DFT results

hexagonal germanium carbide (GeC) in P6_3/mmc
functional: r²SCAN+D3(BJ)
volume: 17.7 Å³ per atom

rutile manganous fluoride in P4_2/mnm, ε_biax = +3.6% in the (001) plane
functional: MACE-MPA-0 (machine-learned potential)
remark: not the ground state
volume: 14.6 Å³ per atom
lab value: unstrained MnF2 (P42/mnm): volume = 13.11 Å³/atom (diffraction)

orthorhombic PtNiGeSi in Pmn2_1
functional: PET-OMat-S (machine-learned potential)
volume: 14.6 Å³ per atom

orthorhombic ordered W0.25Mo0.75Te2 in Imm2, under uniaxial strain of +0.5% in the [001] direction
functional: rev-vdW-DF2
volume: 25.5 Å³ per atom

monoclinic InNbO2Te2 in P2_1, under uniaxial strain of +2% in the [001] direction
functional: PET-OMat-S (machine-learned potential)
volume: 23.3 Å³ per atom

CuPt-ordered Ga0.5Al0.5As in R3m, under uniaxial strain of -2.25% in the [0001] direction
functional: DFT (LDA)
volume: 22.1 Å³ per atom

tetragonal PrAu2Al2 in P4/nmm, ε_biax = +1.5% in the (110) plane
functional: DFT-PBEsol
volume: 20.0 Å³ per atom

monoclinic CoNiB2 in P2_1/m, under uniaxial strain of -2.4% in the [001] direction
functional: DFT-PBEsol
volume: 7.6 Å³ per atom